First-principles data

crystal & symmetry & system & theory & remark & calculated energy gap [eV] & experimental value \\
\hline
MoPtS4 & P-3m1 & - & GFN1-xTB (tight binding) & - & 0.00 & - \\
Ba2ZrTiO6 & P4/mmm, tetragonal & uniaxial strain ε = -1.5% along [110] & DFT (LDA) & - & 1.78 & unstrained Ba2ZrTiO6 (alloy, Pm-3m): band gap 3.3 eV (diffuse reflectance) \\
ZrSnS4 & - & freestanding sheet & hybrid DFT (HSE06) & - & 1.18 & - \\
rocksalt CaS & - & +2.4% equibiaxial strain in (111) & hybrid DFT (HSE06) & - & 3.39 & unstrained CaS (Fm-3m): band gap 4.43 eV \\
Ga2AsSb & Pmm2, orthorhombic & - & hybrid DFT (HSE06) & doubtful: the step to a band edge, which was taken from another method's bands, may not hold here & 0.00 & GaAs0.5Sb0.5 (alloy, F-43m): band gap 0.81 eV \\
FeBr3 & R-3, rhombohedral & +1.2% equibiaxial strain in (0001) & HSE03 & - & 1.97 & - \\
InGaN2 & Cm & - & r2SCAN0 & - & 2.48 & In0.5Ga0.5N (alloy, wurtzite, P63mc): band gap 1.75 eV (film, 295 K, optical absorption) \\
LaOs3Pb2 & P6/mmm, hexagonal & pressure: 3 GPa & DFT-PBEsol & - & 0.00 & - \\
CrSe2 & P-3m1, trigonal & - & hybrid DFT (HSE06) & - & 0.00 & CrSe2 (1H (trigonal prismatic) monolayer, P63/mmc): band gap 0.75 eV (monolayer, film, nanostructure, scanning tunneling spectroscopy) \\
SnGeO4 & Pmn2_1, orthorhombic & uniaxial strain ∥ [100]: +2%, transverse dimensions constant & PBE0@PBE & - & 3.20 & - \\
berlinite (AlPO4) & - & - & DFT (LDA) & - & 5.81 & AlPO4 (phase not stated): optical gap 8.1 eV \\
Zr5C2N3 & R-3m & -2.25% biaxial strain in the (0001) plane & MS2 & - & 0.00 & - \\
cubic CsPbBr3 & - & - & PBE0 & - & 2.99 & - \\
Ga5N2As3 & Imm2, orthorhombic & pressure: 3 GPa & LAK & - & 0.00 & - \\
Nb3AlC2 & P6_3/mmc, hexagonal & +1% equibiaxial strain in (0001) & optB88-vdW & - & 0.00 & - \\
wurtzite ZnO & P63mc & - & PBEsol0 & - & 3.11 & band gap 3.37 eV (wurtzite, bulk) \\